La7Ni3 (P63mc) by r2SCAN -> average volume per atom 28.4 Å3/atom; vs observed: volume 28.83 Å³/atom (diffraction)
Ti3CN2 (P-3m1) by GFN1-xTB (tight binding) -> average volume per atom 9.4 Å3/atom
c-boron monophosphide by SevenNet-l3i5 (machine-learned potential) -> average volume per atom 11.7 Å3/atom; vs observed: volume 11.68 Å³/atom (diffraction)
InScZnO$_4$ (R3m), -0.8% (11-20) biaxial strain by PET-OMat-S (machine-learned potential) -> average volume per atom 13.0 Å3/atom
Cd$_4$HgZnS$_6$ (Cm), at 4 GPa by PBE -> average volume per atom 23.6 Å3/atom
PbF2 (Fm-3m) by SCAN -> average volume per atom 16.7 Å3/atom; vs observed: volume 17.46 Å³/atom (diffraction)
LuV4Fe4Al4 (I4/mmm) by PBE -> average volume per atom 14.0 Å3/atom
Na2SeCl3I3 (R3m), at 2 GPa by PET-OMAD-S (machine-learned potential) -> average volume per atom 29.0 Å3/atom
AlWMo (Imm2), at 16 GPa by PBE+rVV10L -> average volume per atom 14.7 Å3/atom
RuTaAg$_2$ (Imm2), at 3 GPa by PBEsol -> average volume per atom 15.5 Å3/atom
CaZn$_2$P$_2$ (P-3m1), ε_[0001] = -3%, uniaxial by PET-MAD-S 1.6+D3(BJ) (machine-learned potential) -> average volume per atom 18.3 Å3/atom; vs observed: unstrained CaZn2P2 (P-3m1): volume 19.31 Å³/atom (diffraction)
ReS2Te2V (No. 187) by PBE+D3(BJ) -> average volume per atom 18.7 Å3/atom
Ru$_2$Ni (P4/nmm), +1% (100) biaxial strain by PET-MAD-S 1.6 (machine-learned potential) -> average volume per atom 12.7 Å3/atom
hexagonal nickel monoselenide (P6$_3$/mmc), at 5 GPa by r2SCAN -> average volume per atom 14.6 Å3/atom; vs observed: NiSe (P63/mmc) at ambient pressure: volume 15.51 Å³/atom (diffraction)
TiHfO$_4$ (F-43m), +1% (001) biaxial strain by PET-MAD-S 1.6 (machine-learned potential) -> average volume per atom 27.0 Å3/atom
cubic barium metatitanate, -1.6% (001) biaxial strain by PBE -> average volume per atom 12.8 Å3/atom; vs observed: unstrained BaTiO3 (Pm-3m): volume 13.14 Å³/atom (298 K, diffraction)